DFT results

Formula; Symmetry; Method; Remark; Result; lab value
Li3AuTe2; R-3c; HSE06; -; calculated direct gap Eg^dir 2.66 eV; -
tetragonal RbTl4Br5; P4/mmm; HSE06; -; calculated direct gap Eg^dir 2.95 eV; -
orthorhombic KMoO3F; Pnma; PBEsol; -; calculated direct gap Eg^dir 3.30 eV; -
PbSiO3; P2/c; HSE06; -; calculated direct gap Eg^dir 4.27 eV; -
orthorhombic NaYZnSe3; Cmcm; HSE06; -; calculated direct gap Eg^dir 2.99 eV; -
NaO2; Pnnm; r2SCAN+rVV10; -; calculated direct gap Eg^dir 0.78 eV; -
tetragonal lanthanum niobate; I41/a; PBE0; -; "calculated direct gap Eg^dir 6.70 eV; mass density 5.80 g/cm^3"; "LaNbO4 (monoclinic fergusonite, C2/c): band gap 4.35 eV (powder, UV-vis diffuse reflectance); LaNbO4 (monoclinic, C2/c): density 5.906 g/cm³ (powder, X-ray density, XRD unit cell)"
tetragonal thorium nitride fluoride; P4/nmm; HSE06; -; calculated direct gap Eg^dir 4.03 eV; ThNF (R-3m): band gap 3.0 eV (approximate experimental value)
orthorhombic AuReO4; Cmcm; HSE06; -; calculated direct gap Eg^dir 3.41 eV; -
K2Cr2O7; Cm; HSE06; -; calculated direct gap Eg^dir 3.99 eV; -
In2Ga4O9; P-3c1; r2SCAN; -; calculated direct gap Eg^dir 2.58 eV; -
orthorhombic indium monosulfide; Pnnm; r2SCAN; -; calculated direct gap Eg^dir 2.12 eV; smallest direct gap 2.58 eV (orthorhombic, single crystal, 10 K, optical absorption)
triclinic Na3SrW4O7N5; P1; r2SCAN; -; calculated direct gap Eg^dir 1.12 eV; -
monoclinic BaNdO(BO3); Pm; r2SCAN; 4f levels left out; calculated direct gap Eg^dir 3.76 eV; -
InSb2S4Cl; C2/m; HSE06+D3; -; "calculated direct gap Eg^dir 2.22 eV; mass density 4.68 g/cm^3; decomposition energy ΔEd (compound minus competing phases) -4 meV per atom"; band gap 1.8 eV (UV-vis diffuse reflectance)
orthorhombic TiP2Se2S4; Fdd2; HSE06; -; calculated direct gap Eg^dir 2.17 eV; -
H2O; Cmc21; HSE06; -; calculated direct gap Eg^dir 7.56 eV; H2O (ice, P63/mmc): optical gap 7.4 eV (ultraviolet absorption edge)
cubic BeThO3; Pm-3m; HSE06; -; "calculated direct gap Eg^dir 4.04 eV; mass density 10.08 g/cm^3; decomposition energy ΔEd (compound minus competing phases) 406 meV per atom"; -
tetragonal RbMn2AuAs2; I4/mmm; HSE06; -; calculated direct gap Eg^dir 1.24 eV; -
monoclinic GaPO3; P21; HSE06; -; calculated direct gap Eg^dir 2.06 eV; -
rhombohedral potassium iodate; -; HSE06; -; calculated direct gap Eg^dir 3.63 eV; KIO3 (P1): optical gap 4.02 eV (single crystal, 298 K, optical absorption edge)
orthorhombic CsBOF2; Cmc21; HSE06; -; calculated direct gap Eg^dir 7.09 eV; -
Cs2SnBiAs; Ima2; HSE06; -; calculated direct gap Eg^dir 1.32 eV; -
monoclinic Tl2MnTcCl6; C2/m; HSE06; -; calculated direct gap Eg^dir 1.78 eV; -